Simulation summary

Crystal & Symmetry & System & Theory & Remark & Calculated E$_{g}$ [eV] & measured \\
\hline
Ru5Rh & Cm & (010) surface, 4.0 Å film & r2SCAN meta-GGA & - & 0.00 & - \\
CaZnS$_{2}$ & Pmmn & - & WC & - & 2.27 & - \\
Nb$_{8}$Ge & Fmmm & (100) surface, 9.2 Å film & HISS & - & 0.00 & - \\
SrAg$_{2}$Te$_{2}$ & I4/mmm & - & DFT (PBEsol) & doubtful: it relaxed to a cell whose proportions differ from the given one's by over 8% & 0.43 & - \\
Cd3HgGe2Te8 & C2 & - & AM05 & - & 1.02 & - \\
PtAg$_{3}$ & Pm-3m & (311) surface, 7.3 Å film & BEEF-vdW & - & 0.00 & - \\
Sr2Mg2GaSn & P21/m & - & r2SCAN-L & - & 0.00 & - \\
SiSn & Pmna & (100) surface, 6.3 Å film, hydrogen-capped & HSE06 hybrid DFT & - & 1.63 & - \\
TaTe5 & Cmcm & - & optB88-vdW & - & 0.00 & - \\
BaCu$_{2}$Al & - & (10-10) slab, about 7 Å thick (on the ordered crystal's own axes), with Ag for the outermost Cu & DFT-LDA & - & 0.00 & - \\
monoclinic Cu$_{2}$SiS$_{3}$ & Cc & (010) surface, 5.5 Å film & HSE06 hybrid DFT & - & 0.53 & bulk Cu2SiS3 (Cc): band gap 2.56 eV (powder) \\
Y3NiIn2Ga3 & P-62m & (10-10) surface, 18.4 Å film & HISS & - & 0.00 & - \\
Hg2SeS & P21/m & - & rev-vdW-DF2 & - & 0.89 & - \\
ScZrN2 & R-3m & (11-20) surface, 4.8 Å film & HSE12s & - & 0.00 & - \\
RuH & Fm-3m & (110) surface, 7.0 Å film & HSE06 hybrid DFT & - & 0.00 & - \\
Hf$_{3}$SSe$_{2}$Te$_{3}$ & R3 & two-dimensional crystal, 2 layers & HSE06+D3(BJ) & - & 0.41 & - \\
InAl$_{3}$PAs$_{3}$ & R3m & (11-20) surface, 8.1 Å film & HSE06 hybrid DFT & - & 1.90 & - \\
Sc$_{2}$NbZn & P4/mmm & - & HSE03 & - & 0.00 & - \\
SrZnO$_{2}$ & Pnma & - & DD-r2SCANH & - & 4.75 & SrZnO2 (Pnma): band gap 3.95 eV (nanostructure, optical absorption edge) \\
Li6NCl3 & P-3m1 & (11-20) surface, 5.4 Å film & HSE06 hybrid DFT & - & 2.58 & - \\
ZnTa$_{2}$O$_{6}$ & C2/m & - & HSE06 hybrid DFT & - & 5.53 & ZnTa2O6 (Pbcn): band gap 4.36 eV \\
monoclinic ordered Mg$_{0.5}$Hg$_{0.5}$Se$_{0.125}$S$_{0.125}$Te$_{0.75}$ & Cm, monoclinic & - & HISS & - & 0.61 & - \\
MnFe$_{5}$Co$_{2}$ & Cmm2 & - & HSE06 hybrid DFT & - & 0.00 & - \\
YNbAsO & P4/nmm & (100) surface, 3.9 Å film & PBEsol+DMFT & - & 0.00 & - \\